DFT results

At the r2SCAN meta-GGA level, In5N2PAs2 (R3m) shows a cell volume per atom of 22 Å3/atom.
At the DFT (PBEsol) level, Sc4Ir2Pt (R-3m) shows a cell volume per atom of 18 Å3/atom.
At the PET-OMat-S (machine-learned potential) level, TiIr4 (I4/m) shows a cell volume per atom of 15 Å3/atom.
At the GAM level, MgCrO4 (P2_1/c) shows a cell volume per atom of 24 Å3/atom. As measured, MgCrO4 (Cmcm) has a volume of 11.78 Å³/atom (diffraction).
According to MACE-MPA-0 (machine-learned potential), Ba4SiGeS4Se4 (Pm) (ε_[010] = -0.75%, uniaxial) has a cell volume per atom of 30 Å3/atom.
At the HSE12s level, TiNb2V (F-43m) shows a cell volume per atom of 16 Å3/atom.
According to r²SCAN+rVV10, Mn2AlSi2 (P-3m1) (remark: not the ground state) has a cell volume per atom of 14 Å3/atom.
According to PET-OMat-S (machine-learned potential), PtFe3 (R-3m) has a cell volume per atom of 13 Å3/atom. In the lab, PtFe3 (Pm-3m) shows a volume of 12.97 Å³/atom (diffraction).
At the DFT (PBEsol) level, NaLiZnSiSe4 (Pc) shows a cell volume per atom of 25 Å3/atom.
At the r²SCAN+D3(BJ) level, Hf2Zr2C (P-3m1) shows a cell volume per atom of 19 Å3/atom.
According to vdW-DF3-opt2, HgZnSTe (I2_12_12_1) (ε_[001] = +0.75%, uniaxial) has a cell volume per atom of 27 Å3/atom.
At the HSE06 hybrid DFT level, AlCu (P21/m) shows a cell volume per atom of 14 Å3/atom. In experiments on AlCu (C2/m), the volume is 14.03 Å³/atom (diffraction).
According to r2SCAN meta-GGA, Al5NAs4 (Imm2) has a cell volume per atom of 20 Å3/atom.
According to vdW-DF3-opt2, Be2ZnSSe2 (Cmc2_1) has a cell volume per atom of 18 Å3/atom.
According to r2SCAN meta-GGA, ScAgSSe (R-3m) has a cell volume per atom of 21 Å3/atom.
At the r2SCAN meta-GGA level, PbSn3Te2Se2 (Cmmm) shows a cell volume per atom of 31 Å3/atom.